Computed values

Within PET-OMAD-S (machine-learned potential), Mg2PbS3 (P-3m1) (ε_biax = +2% in the (0001) plane) is found to have a V/N of 20.6 Å3/atom.
Within r2SCAN, CdO8Pb2Zn3 (R-3m) is found to have a V/N of 12.8 Å3/atom.
Within PET-OMat-S (machine-learned potential), Cl3PSr3 (Pm-3m) is found to have a V/N of 31.7 Å3/atom.
Within r2SCAN, AuLa2LiO2Te2 (P-4m2) is found to have a V/N of 21.8 Å3/atom.
Within PET-OMat-S (machine-learned potential), CdHBr (P1) is found to have a V/N of 29.8 Å3/atom.
Within HISS, Ca2Sn4SeS5 (Cmmm) is found to have a V/N of 24.6 Å3/atom.
PtSeTe (Pmn2_1) was studied in PBEsol, where its V/N equals 22.8 Å3/atom.
Within PBEsol, B2 RuAl (Pm-3m) (+1.5% biaxial strain in the (110) plane) is found to have a V/N of 13.4 Å3/atom. Experimentally, unstrained RuAl (Pm-3m) has a volume of 13.39 Å³/atom (diffraction).
CaIn2O6Ti (R3) (at a pressure of 9 GPa) was studied in r2SCAN, where its V/N equals 11.8 Å3/atom.
YScSe2 (R-3m) was studied in PBEsol, where its V/N equals 21.3 Å3/atom.
Ge4SeSn2Te5 (P3m1) was studied in r2SCAN, where its V/N equals 28.9 Å3/atom.
Al2As3B (P3m1) was studied in r2SCAN, where its V/N equals 19.9 Å3/atom.
1T-Se2Ti (P-3m1) was studied in HSE06+D3(BJ), where its V/N equals 20.2 Å3/atom. Measurements on it find a volume of 21.80 Å³/atom (diffraction).
Within CHGNet 0.3.0 (machine-learned potential), zinc-blende ZnSe (F-43m) is found to have a V/N of 23.7 Å3/atom. Measurements on it find a volume of 22.55 Å³/atom (diffraction).
Within r2SCAN, As2Ga4NSb (I-42m) is found to have a V/N of 20.4 Å3/atom.
Within PBEsol, BaSi3Zn (I4mm) is found to have a V/N of 19.8 Å3/atom.
As (C2/m) was studied in optB88-vdW, where its V/N equals 23.8 Å3/atom. When As (R-3m) is measured, the volume is 21.33 Å³/atom (78 K, diffraction).
Within r2SCAN, AlAs2Ga2N (Imm2) (+0.75% axial strain in the [100] direction) is found to have a V/N of 18.1 Å3/atom.
Within r2SCAN, MgCdZn2S4 (P-42m) (-1% biaxial strain in the (001) plane) is found to have a V/N of 21.5 Å3/atom.
Within PBEsol, PbSn4Te5 (I4) is found to have a V/N of 31.5 Å3/atom.
Within r2SCAN+D3(BJ), BiBr4Sb3Te4 (Cm) is found to have a V/N of 34.6 Å3/atom.
MoSi (P4/nmm) was studied in HISS, where its V/N equals 13.6 Å3/atom.
α-N (Pa-3) (at 4.5 GPa) was studied in rev-vdW-DF2, where its V/N equals 14.5 Å3/atom.
GaIn2N4Sc (Cm) was studied in PET-OMAD-S (machine-learned potential), where its V/N equals 11.5 Å3/atom.
Hg4Se5Sn (I4/mmm) was studied in r2SCAN+SOC, where its V/N equals 24.1 Å3/atom.
Within SOGGA, CRu3Zr (Pm-3m) is found to have a V/N of 13.2 Å3/atom.
Within PBEsol, CdCsO4RbZn2 (Cm) is found to have a V/N of 16.5 Å3/atom.
Within MS2, GeNbTi (P4/nmm) is found to have a V/N of 16.1 Å3/atom.
stannite Cu2SiTe4Zn was studied in MS1, where its V/N equals 26.2 Å3/atom.
F6HfHg (R-3) was studied in PBEsol (remark: doubtful), where its V/N equals 18.5 Å3/atom.
Within PET-OMat-S (machine-learned potential), As2GaGeRu4Sr2 (Amm2) is found to have a V/N of 19.8 Å3/atom.
CsRbNa2Ti2O6 (Amm2) was studied in r2SCAN, where its V/N equals 15.3 Å3/atom.